compound & space group & system & theory & remark & result & expt. \\
\hline
rhombohedral LiCr(CO₃)₂ & R3̄, no. 148 & - & r2SCANh & the magnetic order is undecided & largest site-resolved magnetic moment 2.47 μ_B; μ_0M 0.39 T; magnetic energy difference ΔE = E_other − E_FM (lowest-energy other order) 0.0 meV per magnetic atom & - \\
trigonal magnesium cadmium oxide MgCdO₂ & P3m1, no. 156 & - & r2SCAN & or more & smallest splitting between the lowest and next conduction bands near the conduction band minimum 5.00 eV; energy separation to the next conduction band at the CBM 5.00 eV & - \\
olivine-type Mg₂GeSe₄ & - & - & r2SCAN & - & D_calc 4.32 g/cc; decomposition energy (negative if stable) -15 meV per atom; cohesion energy 3.48 eV/atom & - \\
trigonal Ba₂La₃Ti₃NbO₁₅ & P3c1, no. 158 & - & r2SCAN & - & total magnetic moment per atom 0.0 Bohr magnetons per atom & - \\
rock-salt TiN & Fm3̄m, no. 225 & temperature: 1600 & PET-MAD & - & difference between the highest and lowest coefficients of linear thermal expansion along the lattice axes over 300–1600 K, from molecular dynamics with a universal machine-learning interatomic potential 0.0 ppm/K & - \\
CrVO4-type InPO₄ & Cmcm, no. 63 & - & r2SCAN+rVV10 & - & atomic volume 12 Å3/atom & volume = 11.75 Å³/atom (diffraction) \\
rhombohedral molybdenum oxide Mo₂O₃ & R3̄c, no. 167 & - & r2SCAN+U & - & formation energy from the elements -1.9 eV/atom & - \\
rhombohedral CuSiAsTe (112̄0) & R3m, no. 160 & - & r2SCAN+rVV10 & - & surface energy 0.4 J/m2 & - \\
MgV2Ru3 & P4/mmm & - & r2SCAN+rVV10 & - & formation energy from the elements -0.3 eV/atom & - \\
monoclinic barium calcium gallium fluoride BaCaGaF₇ (102̄) & P2₁/c, no. 14 & - & r2SCAN & - & surface energy 0.4 J/m2 & - \\
rhombohedral Sc₃Pd₄ intermetallic & R3̄, no. 148 & (145̄0) surface plane & RPBE & - & ΔE_O (RPBE) -2.04 eV; CO adsorption energy (RPBE) -1.16 eV; ΔE_O* − ΔE_CO* from RPBE -0.88 eV & - \\
tetragonal Pt₂Cu₂Be intermetallic & I4/mmm, no. 139 & - & r2SCAN & - & formation energy from the elements -0.4 eV/atom & - \\